Computed values

rhombohedral ZnAg3Mg2 (space group #166) was studied in DFT (LDA), where its density of states within about 0.2 eV of the Fermi level equals 0.361 states/eV per atom.

Within DFT-r2SCAN, AgCoHf2F11 (space group C2/m) is found to have a largest spin moment on one atom of 2.800 μB.

Within DFT-HSE06, tetragonal GaSc3N4 (space group #123) (keeping the Sc3InN4 lattice) is found to have a calculated smallest direct gap of 1.362 eV.

An atomically thin sheet of ReMoSe4 (in-plane uniaxial ε = +0.8%, ⊥ shortest lattice translation) was studied in DFT (LDA), where its density of states within about 0.2 eV of the Fermi level equals 0.483 states/eV per atom.

NiAs-type RhBi (space group P63/mmc) was studied in PBEsol+SOC, where its density of states at the Fermi level equals 0.763 states/eV per atom and its mean Fermi velocity equals 5.378 10⁵ m/s.

BaYCr2O6 (space group P-1) was studied in PBE+U, where its largest spin moment on one atom equals 2.870 μB.

Within DFT-PBEsol, trigonal HgCd3S4 (space group #156) (under uniaxial strain of -1% in the [11-20] direction) is found to have a hole mass (harmonic mean over directions) of 0.211 m_e, an energy relative to the unstrained cell of 0.443 meV/atom and a uniaxial stress, positive in tension of -0.486 GPa.

As measured, SnO2 (P42/mnm) has a volume of 11.91 Å³/atom (diffraction). trigonal SnO2 (space group #154) was studied in DFT (LDA), where its volume equals 14.5 Å³ per atom.

Within rigid-ion Morse (force field), monoclinic Ti3ZrO8 (space group #3) (under uniaxial strain of -0.8% in the [001] direction) is found to have an energy relative to the unstrained cell of 0.702 meV/atom and a uniaxial stress, positive in tension of -2.531 GPa.

tetragonal Zr3GeO8 (space group #121) ((001) plane strained biaxially by +2.4%, remaining dimensions unchanged) was studied in DFT-PBE, where its calculated band gap equals 3.90 eV.

Within DFT (LDA), Sn3Sb (space group Pmmm) is found to have a formation energy of 0.06 eV per atom.

Within SevenNet-l3i5 (machine-learned potential), CsRbGa6 (space group Cm) is found to have a shear modulus (Hill average) of 9.51 GPa, a Young's modulus (Hill average) of 25.62 GPa, a Poisson's ratio (Hill average) of 0.347, a longitudinal speed of sound in a polycrystal of 2.854 km/s, a transverse speed of sound in a polycrystal of 1.380 km/s and an elastic Debye temperature of 154.9 K.

Within DFT-PBE, CoF3 (space group Pm-3m) is found to have an energy relative to the R-3c structure of 9.57 meV/atom.

Within rSCAN, CrFePtPd (space group Pmm2) (on the lattice of CrFePtNi) is found to have a calculated band gap of 0.00 eV.

orthorhombic SnTi3O4 (space group #44) was studied in GFN1-xTB (tight binding) (remark: doubtful: it relaxed to a cell whose proportions differ from the given one's by over 8%), where its lowest optical phonon at the zone centre (negative if imaginary) equals 68.63 cm⁻¹.

tetragonal ZrHfO4 (space group #115) (shear strain of +3.38% between the [110] and [001] directions) was studied in SevenNet-0+D3(BJ) (machine-learned potential), where its energy relative to the unstrained cell equals 0.593 meV/atom and its shear stress equals 0.586 GPa.